Simulation summary

AsNb₂O₁₀Ta (Pm, No. 6) by optB86b-vdW => CBM effective mass 0.78 mₑ
Fe9PtPd2 (P4/mmm), +1% biaxial strain in the (001) plane by GGA-PBEsol => volume 12.5 Å3/atom
BaNiS₂ (P4/nmm, No. 129), -2% [110] uniaxial strain by vdW-DF2 => volume 23.5 Å3/atom [observed: unstrained BaNiS2 (P4/nmm): volume = 21.82 Å³/atom (diffraction)]
LiAlTe2 (R3m) by PET-OMat-S (machine-learned potential) => formation energy from the elements -0.63 eV per atom
In4GaAlN6 (Cm), -1.2% uniaxial strain along [100] by PET-MAD-S 1.6 (machine-learned potential) => volume 13.7 Å3/atom
HfN (P63/mmc), +1.6% uniaxial strain along [0001] by GGA-PBE => mean strain normal to the load axis -0.272 %
vanadium diselenide (P3̄m1, No. 164) by PBE+D3(BJ) (remark: doubtful) => magnetic moment 0.16 μB per atom
chalcopyrite magnesium silicon nitride (I4̄2d, No. 122) by GGA-PBE => lowest optical-branch frequency at the BZ center (negative for an imaginary mode) 288.3 cm^-1
PdTe2 (P-3m1), at 2 GPa by PET-MAD-S 1.6 (machine-learned potential) (remark: without LO-TO splitting) => maximum zone-center phonon frequency (no LO-TO splitting) 181 cm^-1
manganese telluride (P6₃/mmc, No. 194) by WC+SOC => magnetic moment 0.00 μB per atom
Mg2GeSiO6 (Cc) by TPSS => CBM effective mass 0.44 mₑ
Ge2SbAsS5 (P3m1) by LDA => harmonic mean of the directional hole effective masses 1.272 mₑ
N₅Sc₄Y (R3̄m, No. 166), +1% [0001] uniaxial strain by GGA-PBEsol => E(ε) − E(0) 1.311 meV atom⁻¹, stress along the uniaxial loading direction (positive for tension) 3.764 GPa
cubic K3Bi (Fm-3m) by GGA-PBEsol => volume 38.9 Å3/atom [observed: K3Bi (P63/mmc): volume = 45.17 Å³/atom (diffraction)]
Cd3B2Sn3C2 (P-6m2) by AM05 => theoretical band-gap energy 0.00 eV
ReS₄W (P6̄m2, No. 187), at the lattice parameters of TiReS₄ by rev-vdW-DF2 => density of states within about 0.2 eV of the Fermi energy 0.501 states/eV per atom